DFT results

With LDA, we obtain for FeB-type TiSi (space group Pnma) a mean atomic volume of 14.1 Å^3/atom. With LDA, we obtain for Pd4La2As3P (space group Amm2, no. 38) a mean atomic volume of 18.2 Å^3/atom. With PET-OMAD-S (machine-learned potential), we obtain for tin germanide (SnGe) (space group P3m1, no. 156) a mean atomic volume of 28.7 Å^3/atom. With r²SCAN+D3(BJ)-ATM, we obtain for rock-salt MgS a mean atomic volume of 17.4 Å^3/atom. When MgS (Fm-3m) is measured, the volume is 17.61 Å³/atom (diffraction).